DFT results

Compound  Symmetry  Case  Theory  Remark  Result  measured
NaAg3VTe4  P-43m  -  r2SCAN  -  formation energy -0.36 eV per atom  -
hexagonal CoGe  P6/mmm  -  PBEsol  -  calculated E_gap 0.00 eV  CoGe (P213): band gap 0 eV (metallic, no gap)
hexagonal GaNi2Na  P63/mmc  -  PBEsol  -  lowest Γ-point phonon frequency excluding acoustic modes (imaginary reported as negative) 27.48 cm^-1  -
monoclinic Ti2ZrHfO8  Cm  -  SevenNet-0 (machine-learned potential)  -  atomic volume 13.3 Å3/atom  -
monoclinic NbZrSe4  P2/m  under uniaxial strain of +1.5% in the [001] direction  r²SCAN+rVV10  -  a-axis lattice constant 6.194 Å; lattice parameter b 3.615 Å; c-axis length 6.404 Å; ρ 5.791 g/cm3; mean NN distance 2.632 Å; min. Zr–1NN distance 2.678 Å  -
trigonal Hg2TlRbSb2  P-3m1  -  MACE-MPA-0+D3(BJ) (machine-learned potential)  -  compression modulus 27 GPa  -
monoclinic C6H6IP  P21/m  -  optB88-vdW  -  electron effective mass 1.22 m₀  -
orthorhombic BiSbO4  Cmmm  -  SCAN  -  E_onset (α = 10 μm⁻¹) 2.488 eV; reflectivity at 589 nm 21.92 %; n(589 nm) 2.761; extinction coefficient at 589 nm 0.007; n(193 nm) 2.321; extinction coefficient at 193 nm 1.079  -
Föppl-structure LiO  -  (10-10) plane strained biaxially by -3%  r2SCAN  -  strain-induced change in total energy 10.98 meV atom⁻¹; average in-plane normal stress (+ tensile, − compressive) -7.027 GPa  -
orthorhombic Mo2W3Ta3  Immm  -  PET-OMat-S (machine-learned potential)  -  atomic volume 16.8 Å3/atom  -
monoclinic CrW4NbTiTa  Cm  -  MACE-MPA-0 (machine-learned potential)  -  atomic volume 16.2 Å3/atom  -
Ta3W13  Amm2  +2% uniaxial strain along [010]  r2SCAN  -  atomic volume 16.4 Å3/atom  -
monoclinic Sn4Pd2Ni  Cm  (010) plane strained biaxially by -4.5%  MACE-MPA-0 (machine-learned potential)  -  strain-induced change in total energy 34.27 meV atom⁻¹; average in-plane normal stress (+ tensile, − compressive) -6.691 GPa  -
MgZn3Se3Te  R3m  -  SOGGA  doubtful: it includes the strain energy of another functional's geometry  formation energy -0.65 eV per atom  -
tetragonal NiMoNb2Ti2  P4mm  (110) plane strained biaxially by -3%  SevenNet-l3i5 (machine-learned potential)  -  strain-induced change in total energy 13.21 meV atom⁻¹; average in-plane normal stress (+ tensile, − compressive) -4.659 GPa  -
MgLa3Fe  Pm-3m  -  HSE06  -  atomic volume 30.8 Å3/atom  -